Calculated properties

[PBEsol] SrTeO3 [P21/m]: ε∞ (isotropic average) = 4.693, direction-averaged n(0) = 2.166
[PBEsol] Be3Te2S [Cc]: ε∞ (isotropic average) = 7.130, direction-averaged n(0) = 2.670
[PBEsol] half-Heusler TiPtGe [F-43m] (remark: doubtful): ε∞ (isotropic average) = 19.23, direction-averaged n(0) = 4.385
[PBEsol] Li9Bi2Sb [Immm] (remark: doubtful): ε∞ (isotropic average) = 11.58, direction-averaged n(0) = 3.403
[PBEsol] ordered Ga0.5Al0.5N [Pmn21]: ε∞ (isotropic average) = 5.130, direction-averaged n(0) = 2.265 [experiment: Ga0.5Al0.5N (alloy, P63mc): electronic permittivity 4.4 (film, in the basal plane, infrared ellipsometry)]
[PBE] ordered KBr0.75Cl0.25 [Im-3m]: ε∞ (isotropic average) = 2.849, direction-averaged n(0) = 1.688, ne − no = 0.000
[r2SCAN] TiPtSi [F-43m] (remark: doubtful): ε∞ (isotropic average) = 16.33, direction-averaged n(0) = 4.042
[r2SCAN+D3(BJ)-ATM] ordered Ge0.5Si0.5O2 [P2]: ε∞ (isotropic average) = 2.637, direction-averaged n(0) = 1.624